Crystal & Symmetry & System & Theory & Remark & Result & experiment \\
\hline
Ti₄MoRu₃ & P4/mmm & substitutional hafnium impurity at the titanium site (next to 8 Ru), 1/16 substitution & HSEsol & - & density of electronic states g(E) within roughly 0.4 eV on either side of the Fermi level 0.436 states/eV per atom & - \\
Hf₂Pt₉Ga & P4/mmm & neutral vacancy on the hafnium sublattice, periodic cell with 24 atoms & r2SCAN & - & mean radial shift ⟨Δr⟩ of the defect's first neighbours (negative if inward) -0.032 Å; maximum change in position of a host atom 0.218 Å & - \\
Zr3S3Se2Te & P3m1 & - & TM & doubtful: it includes the strain energy of another functional's geometry & ΔEf -1.44 eV/atom & - \\
MgO2 & Pa-3 & - & DSH & - & calculated largest gap near EF 9.150 eV; calculated electronic gap between occupied and empty levels 9.150 eV & MgO2 (Pa-3): optical gap 4.41 eV (nanostructure, UV-Vis absorption) \\
VWRu & - & (100)-oriented slab, ≈8-Å-thick layer & LDA & - & E_vac − EF 3.77 eV & - \\
Mg2AgInS4 & Cm & - & PBEsol & without LO-TO splitting & highest-frequency Γ mode without LO–TO splitting 378 cm^-1 & - \\
ordered CdSiSb₀.₅As₁.₅ & C2 & - & HSE12 & - & reciprocal of the direction-averaged inverse hole effective mass 0.169 m₀ & - \\
chalcopyrite MgSiP₂ & - & substitutional palladium impurity at the silicon site, 1/16 substitution & r2SCAN & - & total spin magnetic moment of the cell 2 Bohr magnetons; highest spin moment of any atom 0.400 Bohr magnetons & - \\
Ti5CN4 & I4/mmm & - & PBEsol & - & density of electronic states g(E) within roughly 0.2 eV on either side of the Fermi level 0.371 states/eV per atom; Hill-averaged shear modulus GH 207.7 GPa; Young's modulus (Voigt–Reuss–Hill average) 504.7 GPa; elastic tensor component C11 557.7 GPa; elastic tensor component C12 198.7 GPa; elastic tensor component C13 128.5 GPa & Ti5CN4 (alloy, Fm-3m): Young's modulus 451 GPa (298 K, sound velocity) \\
Ti3TaSn2 & P-3m1 & (10-10) surface, 16.1 Å film & EV93 & - & density of electronic states g(E) within roughly 0.2 eV on either side of the Fermi level 0.878 states/eV per atom & - \\
C16 Al₂Cu & - & - & v2-sregTM & - & density of electronic states g(E) within roughly 0.4 eV on either side of the Fermi level 0.340 states/eV per atom & - \\
Pd₂AgSn & P4/mmm & neutral vacancy on the silver sublattice, 32-site supercell, all Δμ = 0 relative to the elemental phases & optB88-vdW & doubtful: it includes the strain energy of another functional's geometry & formation enthalpy -0.13 eV & - \\
ordered InTe₀.₂₅Se₀.₅S₀.₂₅ & - & 2D sheet & HSE06 & - & EA 4.14 eV & - \\
layered perovskite Sr2RuO4 & I4/mmm & - & TM & - & density of electronic states g(E) within roughly 0.4 eV on either side of the Fermi level 0.478 states/eV per atom & - \\
LaFeAl₂O₆ & R3 & substitutional fluorine impurity at the oxygen site (site 1 of 2), 4.17% F-doped & r2SCAN & not the ground state & cell parameter a 5.198 Å; lattice constant c 13.26 Å; avg. dopant–NN distance (3 neighbors) 2.150 Å; relative variation of the volume per atom 0.605 % & - \\
(110)-oriented ScTiNi₂ surface & P4/mmm & 6.4 Å thick layer & PBEsol & - & E_vac − EF 3.70 eV & - \\
Mg₂MnCl₆ & C2/m & - & vdW-DF-C09 & - & highest spin moment of any atom 4.592 Bohr magnetons & - \\
(100)-oriented RbKMgH₄ surface & I4mm & 10.1 Å thick layer & r2SCAN & - & VBM depth below vacuum 3.67 eV & - \\
AgCd₂InS₄ & Cm & substitutional bismuth impurity at the sulfur site (next to 1 Ag, 1 Cd and 2 In), 1/16 substitution & PET-MAD-S 1.6 (machine-learned potential) & - & substitution energy 2.16 eV & - \\
MgPtIn & F-43m & (110) surface, 8.9 Å film & HSE06 & doubtful: it includes the strain energy of another functional's geometry & surface formation energy 0.92 J/m^2 & - \\
(010)-oriented In₂ZrTe₃ surface & C2/m & 12.8 Å thick layer & vdW-DF3-opt2 & - & surface formation energy 0.58 J/m^2 & - \\
ordered Ge₀.₇₅Si₀.₂₅ & R3̄ & - & r2SCAN & - & cell parameter a 9.711 Å; lattice constant c 5.979 Å & - \\
t-LaVO₄ & - & substitutional gallium impurity at the vanadium site, 1/6 substitution & WC & doubtful: it includes the strain energy of another functional's geometry & substitution energy 7.91 eV & - \\
Hf3S4Te2 & P3m1 & - & HSEsol & - & density of electronic states g(E) within roughly 0.4 eV on either side of the Fermi level 0.153 states/eV per atom & - \\